When ordered Hf₀.₂₅Zr₀.₇₅O₂ (space group No. 115) (+2% uniaxial strain along [110]) is calculated with HSE06@PBE, the calculated electronic band gap is 5.98 eV. When CoPd (space group P-6m2) (-1.2% uniaxial strain along [11-20]) is calculated with LDA, the calculated electronic band gap is 0.00 eV. Experiment gives unstrained Pd0.5Co0.5 (alloy) a band gap of 0 eV (metallic, no gap). We ran PBE on GeNiSi (space group F-43m) (on the lattice of PtNiSi) and found that its calculated electronic band gap is 0.00 eV. When Al4PAs2Sb (space group Cm) is calculated with r2SCAN, the calculated electronic band gap is 1.22 eV. When K₂Li₈NbO₁₀V (space group No. 1) is calculated with PBE, the calculated electronic band gap is 2.23 eV. When TiHfCN (space group P4/mmm) (-2% biaxial strain in the (001) plane) is calculated with PBEsol, the calculated electronic band gap is 0.00 eV. When SnGeO4 (space group P-421m) is calculated with HSE06@PBE, the calculated electronic band gap is 2.38 eV. When ordered Sb₂P₁.₅As₁.₅Al (space group No. 156) is calculated with PBEsol0, the calculated electronic band gap is 1.00 eV. We ran vdW-DF-cx on Ta2MoS8 (space group Cmmm) and found that its calculated electronic band gap is 0.00 eV. We ran PBE0@PBE on WSeTe (space group R3m) and found that its calculated electronic band gap is 1.76 eV. When Ta6CN5 (space group P2/m) (at 6 GPa) is calculated with PBEsol, the calculated electronic band gap is 0.00 eV. When ZnSiO3 (space group R32) (+1% biaxial strain in the (0001) plane) is calculated with PBEsol, the calculated electronic band gap is 3.04 eV. We ran LDA on zincblende gallium arsenide (space group No. 216) (at 3 GPa) and found that its calculated electronic band gap is 0.42 eV. In the lab, GaAs (F-43m) at ambient pressure shows a band gap of 1.35 eV (direct). When InO₃Sc (space group No. 161) is calculated with HSE06, the calculated electronic band gap is 4.42 eV. When Al₃AsP₂ (space group No. 156) is calculated with LDA, the calculated electronic band gap is 1.27 eV. When Mg₂O₃Zn (space group No. 164) (-2.4% biaxial strain in the (0001) plane) is calculated with GW (G₀W₀@PBE), the calculated electronic band gap is 5.28 eV. When tetramanganese nitride (space group No. 221) is calculated with vdW-DF-C09, the calculated electronic band gap is 0.00 eV. We ran WC on AlBiLaO₆Sc (space group No. 146) and found that its calculated electronic band gap is 2.66 eV. When HfO₆Pb₂Sn (space group No. 123) is calculated with PW91, the calculated electronic band gap is 2.30 eV. We ran r2SCAN on Co₂In₉K (space group No. 191) (-1.5% biaxial strain in the (10-10) plane) and found that its calculated electronic band gap is 0.00 eV. We ran LDA on CrTi3MoN5 (space group I4mm) (on the lattice of CrTi3ZrN5) and found that its calculated electronic band gap is 0.00 eV. When lead titanate (space group No. 38) is calculated with GW (G₀W₀@PBE), the calculated electronic band gap is 3.41 eV. We ran r2SCAN on scandium niobate (space group No. 115) and found that its calculated electronic band gap is 2.26 eV. When ScNbO4 (monoclinic wolframite-type, P2/c) is measured, the band gap is 4.8 eV (powder, UV-vis diffuse reflectance). When NaAgSe (space group P4/nmm) (-0.75% biaxial strain in the (001) plane) is calculated with PBE+D3(BJ) (remark: doubtful: the gap is so narrow that the bands may be crossed or inverted), the calculated electronic band gap is 0.11 eV. We ran r2SCAN on BrI₂PbRb (space group No. 123) (at 1.5 GPa) and found that its calculated electronic band gap is 1.44 eV. When GeNb₂Si₅V (space group No. 107) (at 9 GPa) is calculated with r2SCAN, the calculated electronic band gap is 0.00 eV. We ran GW (G₀W₀@PBE) on boron nitride (space group No. 187) (+3% biaxial strain in the (0001) plane) and found that its calculated electronic band gap is 5.71 eV. When unstrained BN (P-6m2) is measured, the optical gap is 6.04 eV (deep-UV cryogenic micro-photoluminescence of the exciton). When GaAlO3 (space group Cm) (+1.5% biaxial strain in the (100) plane) is calculated with PBEsol, the calculated electronic band gap is 3.01 eV. In the lab, GaAlO3 (alloy, R-3c) shows a band gap of 6.45 eV (film, XPS energy-loss onset). We ran PBE on CuFeMoZn (space group No. 99) and found that its calculated electronic band gap is 0.00 eV. When YbMn2Sb2 (space group P-3m1) is calculated with r2SCAN (remark: doubtful: the gap is so narrow that the bands may be crossed or inverted; 4f levels left out), the calculated electronic band gap is 0.12 eV. In the lab, YbMn2Sb2 (P-3m1) shows a band gap of 0.4 eV (single crystal, thermal activation of resistance). When ordered Hf₀.₅Ti₀.₅GeO₄ (space group No. 82) (on the lattice of HfZrGe2O8) is calculated with LDA, the calculated electronic band gap is 2.41 eV. When akimotoite (MgSiO3) (space group R-3) is calculated with HSE06@PBE, the calculated electronic band gap is 7.98 eV. Experimentally, MgSiO3 (enstatite, Pbca) has a band gap of 8.8 eV (300 K, normal-incidence specular reflectance).